First-principles data

Task: estimate the HSE06 result for tetragonal Mo$_2$Al$_3$ [#139].
Answer: volume 15.2 A^3/atom

Task: estimate the r²SCAN50 result for stannite Cu2HgSiTe4 [I-42m] (+2% uniaxial strain along [100], other dimensions held).
Answer: calculated bandgap 2.87 eV

Task: estimate the HSE06 result for tetragonal PbZnTe$_2$ [#122].
Answer: calculated bandgap 1.29 eV

Q: What does PET-OMat-S (machine-learned potential) give for cubic MgErCu$_2$ [#225] (remark: not the ground state)?
A: The longitudinal acoustic velocity (polycrystalline average) is 3.662 km/s, the transverse wave speed c$_T$ in a polycrystalline solid is 1.716 km/s and the elastic-constant Debye temperature T$_D$ is 220.1 K.

Q: What does B3LYP give for cubic Rb$_2$CaPbBr$_6$ [#225]?
A: The calculated bandgap is 5.00 eV.

Task: estimate the PBEsol result for orthorhombic Cu$_5$Co$_6$Ga [#65].
Answer: DOS within ~0.4 eV of E$_F$ 1.128 states/eV per atom, DOS spin polarization near E$_F$ -70.96 %, G$_{VRH}$ 66.14 GPa, E$_{VRH}$ 178.0 GPa, maximum site-projected spin moment 1.569 Bohr magnetons and polycrystalline Poisson's ratio ν (Hill average) 0.346

Q: What does r2SCAN give for cubic Cr (elemental chromium) [#229] (+1% biaxial strain in the (001) plane)?
A: The volume is 11.4 A^3/atom.
In the lab, unstrained Cr (Im-3m) shows a volume of 11.99 Å³/atom (diffraction).

Task: estimate the RPA@r²SCAN result for hexagonal CrAs$_2$ (chromium diarsenide) [#194].
Answer: enthalpy of formation -0.06 eV/atom

Task: estimate the SevenNet-0 (machine-learned potential) result for orthorhombic Zr$_2$Sc$_4$FeAs$_2$ [#38] (remark: doubtful: it relaxed to a cell whose proportions differ from the given one's by over 8%; without LO-TO splitting).
Answer: highest Γ-point phonon frequency 217 cm⁻¹

Q: What does PBEsol give for orthorhombic ZrTi$_2$MoZn$_2$ [#65] (+3% uniaxial strain along [001])?
A: The DOS within ~0.2 eV of E$_F$ is 0.876 states/eV per atom, the elastic strain energy is 3.941 meV/atom and the uniaxial stress σ (positive in tension) is 2.258 GPa.

Q: What does PBEsol give for LaHfBiO6 [P312]?
A: The C33 is 131.8 GPa, the C44 is 55.21 GPa, the polycrystalline Poisson's ratio ν (Hill average) is 0.328, the longitudinal acoustic velocity (polycrystalline average) is 4.964 km/s, the transverse wave speed c$_T$ in a polycrystalline solid is 2.514 km/s and the elastic-constant Debye temperature T$_D$ is 340.6 K.

Task: estimate the HSE06 result for orthorhombic ordered Cd$_2$Se$_{0.5}$S$_{0.5}$Po [#40].
Answer: volume 32.4 A^3/atom

Q: What does PBE0 give for trigonal ordered MoS$_{0.5}$Te$_{1.5}$ [#156] (P3m1 order with 18% unlike pairs) (remark: doubtful: it includes the strain energy of another functional's geometry)?
A: The total energy with respect to the P3m1 configuration with 22% unlike-atom pairs is 0.218 meV/atom.

Task: estimate the LDA result for tetragonal Cd$_8$Al [#139].
Answer: DOS within ~0.2 eV of E$_F$ 0.309 states/eV per atom

Q: What does r2SCAN give for cubic K$_2$CaPbBr$_6$ [#225]?
A: The volume is 39.0 A^3/atom.

Task: estimate the HSE06 result for tetragonal AgCu$_3$Ga$_3$ [#107].
Answer: calculated bandgap 0.00 eV

Task: estimate the PBEsol result for trigonal SbGa$_3$N$_2$P$_2$ [#156].
Answer: enthalpy of formation -0.04 eV/atom

Task: estimate the CAM-B3LYP result for Sn3PbO8 [Pm].
Answer: calculated bandgap 4.72 eV

Q: What does SCAN+rVV10 give for tetragonal La$_5$Zn$_2$Sn [#140]?
A: The DOS within ~0.4 eV of E$_F$ is 1.089 states/eV per atom.

Q: What does r²SCAN+D3(BJ) give for monoclinic C$_{10}$H$_4$Cl$_4$N$_2$O$_2$ [#15] (at 3 GPa)?
A: The volume is 11.5 A^3/atom.
Measurements on C10H4Cl4N2O2 (C2/c) at ambient pressure find a volume of 13.57 Å³/atom (173 K, diffraction).

Q: What does OFR2 give for tetragonal ordered Mg$_{0.4}$Hg$_{0.4}$Zn$_{0.2}$Te [#119] (-1% biaxial strain in the (001) plane)?
A: The hole conductivity effective mass (directional harmonic mean) is 0.225 m₀, the elastic strain energy is 1.006 meV/atom and the avg. in-plane stress (+ = tension) is -0.438 GPa.

Q: What does MACE-MPA-0 (machine-learned potential) give for orthorhombic La$_2$O$_2$Cl$_5$ [#65] (remark: doubtful: it relaxed to a cell whose proportions differ from the given one's by over 8%)?
A: The minimum optical phonon frequency ω$_{min}$ at the Γ point (imaginary modes negative) is -133.8 cm⁻¹.

Q: What does HSE06 give for rhombohedral Y$_2$IrCu$_3$ [#166] (on the lattice of Y2IrNi3)?
A: The DOS within ~0.2 eV of E$_F$ is 0.464 states/eV per atom.

Task: estimate the r²SCAN+D3(BJ) result for monoclinic SbAs$_3$Se$_6$ [#11] (-0.8% uniaxial strain along [100]).
Answer: calculated bandgap 0.61 eV